Formula & Symmetry & System & Method & Result & expt. \\
\hline
ordered Ta$_{0.75}$Nb$_{0.25}$N & C2, no. 5 & - & rev-vdW-DF2 & theoretical minimum direct energy gap 0.788 eV & - \\
ordered K$_{1.5}$Li$_{0.5}$O & Pn$\bar{3}$m, no. 224 & at p = 4 GPa & WC & theoretical E$_{gap}$ 1.83 eV & - \\
MnP-type nickel monosilicide & - & -1% isotropic strain within the (001) plane & DFT-LDA & volume per atom 11.3 Å3/atom & unstrained NiSi (Pnma): volume = 12.09 Å³/atom (diffraction) \\
TiSn2S6 & P-3m1 & - & GGA-PBE & electron effective mass m* 0.97 m0 & - \\
RuIr & P4/mmm & +1.5% biaxial strain in the (001) plane & PW91 & volume per atom 14.4 Å3/atom & - \\
ReMo$_{2}$NbS$_{8}$ & P$\bar{6}$m2, no. 187 & - & DFT-LDA & N(E) within ~0.4 eV of E$_{F}$ 0.408 states/eV per atom; largest local spin magnetic moment μ$_{spin}$ 0.003 μB & - \\
ordered InGa0.5Al0.5O3 & Cm & - & MACE-MPA-0 (machine-learned potential) & volume per atom 12.3 Å3/atom & - \\
Ti$_{2}$Te$_{2}$P & - & 2D sheet & r²SCAN & N(E) within ~0.2 eV of E$_{F}$ 0.397 states/eV per atom & - \\